Simulation summary

At the r²SCAN level, the (111) facet of PdCoZr4 (space group No. 97) shows a surface energy of 1.82 J/m2.

At the the study of doping limits (r²SCAN, against HSE06's band edges) level, SnMg3SrN4 (space group No. 8) shows a n-type doping limit below the conduction-band bottom of 0.11 eV, a p-type doping limit above the valence-band top of 1.14 eV and a higher doping limit of 1.14 eV.

At the r²SCAN, harmonic level, Hf2N (space group No. 136) shows a lowest optical phonon at Γ (negative if imaginary) by r2SCAN of 8 cm⁻¹, a highest phonon at Γ without the LO shift by r2SCAN of 562 cm⁻¹, a lowest phonon among the waves that double the cell (negative if imaginary) by r2SCAN of 71 cm⁻¹, a most imaginary phonon (negative, or 0 if there is none) by r2SCAN of 0 cm⁻¹, a top of the phonon spectrum by r2SCAN of 562 cm⁻¹ and a mean phonon frequency by r2SCAN of 259 cm⁻¹.

At the RPBE level, the (110) facet of AlAgTe2 (space group No. 122) shows an adsorption energy of C by RPBE of 4.10 eV.

According to r²SCAN+rVV10, ReK2F8 (space group No. 62) (remark: the magnetic order is undecided) has a largest atomic moment of 0.48 μB, a magnetisation of 0.08 T and a lead of parallel spins over the best other order of 0.0 meV per magnetic atom.

According to r²SCAN+rVV10, the (011) surface of ThNi3B (space group Imma) (no spin) has a work function of 3.38 eV.

At the r²SCAN level, the (001) facet of IrTi5 (space group No. 65) shows a surface energy of 2.03 J/m2.

At the r²SCAN+rVV10 level, SrB2S4 (space group No. 14) shows a shear modulus of 29 GPa and a Young's modulus of 74 GPa.

At the r²SCAN+rVV10 level, half-Heusler BiPtY shows an energy of formation of -1.16 eV/atom.

According to HSE06, BiOS (space group No. 64) has a calculated least direct gap of 1.42 eV and a calculated band gap with spin-orbit coupling of 0.46 eV.

At the HSE06 level, monoclinic HfO2 (space group P21/c) shows a calculated least direct gap of 5.79 eV, a calculated band gap with spin-orbit coupling of 5.72 eV, a density of 10.08 g/cm³ and an energy above competing phases of -378 meV/atom. In experiments on it, the smallest direct gap is 5.61 eV (monoclinic, powder, 300 K, diffuse reflectance), the band gap is 5.7 eV (monoclinic) and the density is 10.108 g/cm³ (monoclinic, baddeleyite type, 298 K, X-ray density).

At the r²SCAN level, CoBa3O5 (space group No. 62) shows a density of 5.81 g/cm³, an energy above competing phases of 15 meV/atom and a cohesive energy of 5.18 eV/atom.

According to r²SCAN, La2Si (space group I4/mmm) has a net moment of 0.00 μB/atom.

According to r²SCAN+rVV10, Magnéli phase V5O9 (space group P-1) has a largest atomic moment of 1.28 μB, a magnetisation of 0.59 T and a lead of parallel spins over the best other order of 18 meV per magnetic atom.

According to r²SCAN, Rh3Sr2P3 (space group No. 71) has a net moment of 0.00 μB/atom.

According to r²SCAN, against HSE06's band edges, interstitial H in Si2BAs (space group I-42d) has a defect's donor level, below the conduction-band bottom of 0.12 eV, a defect's deepest level, from the nearer band edge of 0.12 eV, a defect's acceptor level, above the valence-band top of 0.51 eV and a formation energy of interstitial H⁺ at the valence-band top of 1.39 eV.

At the r²SCAN level, an isolated Li impurity in AlReSc (space group No. 74) shows a heat of solution of Li of 0.51 eV, a heat of solution of Li at saturation of 0.51 eV and a change of volume by one atom of Li of 2.3 Å³.

According to HSE06, La2CN3Cl (space group No. 65) has a calculated band gap of 2.74 eV.

According to r²SCAN, GaPt3Sc4 (space group No. 229) has a bulk modulus of 134 GPa.

According to r²SCAN+U+rVV10, W2MgO6 (space group No. 31) has an energy of formation of -2.28 eV/atom.

At the HSE06 level, chalcopyrite InAgTe2 shows a calculated least direct gap of 0.95 eV and a calculated band gap with spin-orbit coupling of 0.72 eV. Experiment gives it a smallest direct gap of 1.12 eV (300 K, absorption) and a band gap of 0.96 eV.

According to r²SCAN+rVV10, arsenopyrite-type FeSbS has a volume of 16.3 Å³/atom. Experiment gives it a volume of 16.63 Å³/atom (diffraction).

According to the study of doping limits (r²SCAN+rVV10, against HSE06's band edges), alpha-PtO2 (space group No. 186) has a n-type doping limit below the conduction-band bottom of -0.34 eV and a p-type doping limit above the valence-band top of -0.96 eV.

At the r²SCAN level, Tb4SiSe3 (space group No. 139) shows a bulk modulus of 81 GPa.